Formula & Symmetry & Case & Theory & Remark & Result & expt. \\
\hline
SbGa$_{2}$Al$_{3}$As$_{6}$ & #156 & - & PBEsol & - & enthalpy of formation -0.21 eV atom⁻¹ & - \\
Sc4NiCu3 & P4/mmm & - & PET-OMat-S (machine-learned potential) & - & enthalpy of formation -0.33 eV atom⁻¹ & - \\
Pd3Pt2AuIn6 & Immm & - & HSE06 & - & DOS near E$_{F}$ (about ±0.4 eV) 0.256 states/eV per atom & - \\
calcium cobalt silicide CaCo$_{2}$Si$_{2}$ & #139 & (001) biaxial strain, ε = +2.4% & HSE06 & without LO-TO splitting & highest Γ-point phonon frequency 383 cm⁻¹ & - \\
ordered Mg$_{0.25}$Cd$_{0.5}$Zn$_{0.25}$Te & #8 & - & BEEF-vdW & - & enthalpy of formation -0.55 eV atom⁻¹ & - \\
ordered MoS$_{0.5}$Se$_{0.5}$Te & #156 & - & N12-SX & - & calculated minimum vertical band gap 0.427 eV & - \\
WZrGe2 & P-6m2 & - & vdW-DF3-opt2 & doubtful & DOS near E$_{F}$ (about ±0.2 eV) 0.566 states/eV per atom & - \\
LiHfRhSi & F-43m & - & PBEsol & doubtful: two programs disagree under PBEsol & electron effective mass m* 1.13 m_e & - \\
Mn-Cu-Ga compound MnCu$_{2}$Ga & #225 & - & r²SCAN+SOC & - & DOS near E$_{F}$ (about ±0.2 eV) 0.302 states/eV per atom; largest atomic spin magnetic moment 3.880 μ_B; largest magnitude of the atomic orbital moment μ$_{L}$ 0.004 μ_B & - \\
ordered ZrCu$_{2}$Si$_{0.5}$Ge$_{1.5}$ & #38 & - & r²SCAN+SOC & - & DOS near E$_{F}$ (about ±0.4 eV) 0.286 states/eV per atom; ΔE$_{mix}$ vs. I4/mmm ZrCu$_{2}$Si$_{2}$ and I4/mmm ZrCu$_{2}$Ge$_{2}$ 1.812 meV/atom & - \\
strontium selenide SrSe$_{2}$ & #12 & - & PBEsol & - & mass per unit volume 5.027 g/cc; lattice parameter b 5.776 Å; cell length c 5.070 Å; average distance from the Sr site to its 6 nearest neighbors 3.156 Å & - \\
CdGaAsS & R3m & - & DD-RSH-CAM & - & calculated band gap E$_{g}$ 1.54 eV & - \\
manganese gallium silicide MnGaSi & #129 & - & PET-OMat-S (machine-learned potential) & - & cell volume per atom 12.4 Å3/atom & - \\
ordered Cd$_{0.2}$Zn$_{0.8}$S & #160 & - & r²SCAN & - & cell volume per atom 20.6 Å3/atom & - \\
SnGeSi & #164 & - & MACE-MPA-0 (machine-learned potential) & - & cell volume per atom 25.9 Å3/atom & - \\
calcium lutetium aluminum oxide CaLu$_{2}$AlO & #123 & using the CaY$_{2}$AlO cell parameters & r²SCAN & - & DOS near E$_{F}$ (about ±0.2 eV) 0.496 states/eV per atom; isotropically averaged Drude plasma energy 3.444 eV; basal-plane Drude plasma energy ħω_p 3.395 eV; c-axis unscreened plasma energy 3.540 eV; ρ$_{0λ}$ averaged over transport directions 18.65 10⁻¹⁶ Ω m²; (ρλ)_ab 18.21 10⁻¹⁶ Ω m² & - \\
Nb-Mo compound Nb$_{6}$Mo & #12 & - & r²SCAN & - & lattice parameter a 10.38 Å; lattice parameter b 3.266 Å; cell length c 7.356 Å; mass per unit volume 8.793 g/cc; ⟨d$_{NN}$⟩ 2.794 Å; β (conventional cell) 98.37 ° & - \\
Cd$_{2}$PbSeTe$_{2}$ & #8 & +0.75% [010] uniaxial strain & r²SCAN & - & ΔE vs. the undeformed cell 0.194 meV/atom; applied uniaxial stress (σ > 0 for tension) 0.226 GPa & - \\
Hf-Mo compound HfMo & #35 & - & LDA & - & calculated band gap E$_{g}$ 0.00 eV & - \\
WHfS3Se & P3m1 & - & MS2 & - & calculated band gap E$_{g}$ 0.00 eV & - \\
strontium gallium bismuth oxide Sr$_{2}$GaBiO$_{6}$ & #12 & - & MACE-MPA-0 (machine-learned potential) & - & lowest ω$_{opt}$(Γ) (< 0 if imaginary) 77.80 cm⁻¹ & - \\
MgGa2PbN4 & I-42m & - & PBEsol & - & direction-averaged hole mass m$_{h}$ (harmonic mean) 0.222 m_e; arithmetic mean of the Voigt and Reuss shear moduli 69.38 GPa; Hill-averaged Young's modulus 179.2 GPa; C11 188.8 GPa; C12 119.2 GPa & - \\
Ba-Au compound BaAu$_{2}$ & #191 & - & MS-B86bl & - & cell volume per atom 28.7 Å3/atom & volume 27.44 Å³/atom (diffraction) \\
L10 NiPd & P4/mmm & - & EAM (force field) & - & arithmetic mean of the Voigt and Reuss shear moduli 49.42 GPa; Hill-averaged Young's modulus 134.0 GPa; C11 227.1 GPa; C12 94.84 GPa; C13 140.8 GPa; C33 188.4 GPa & - \\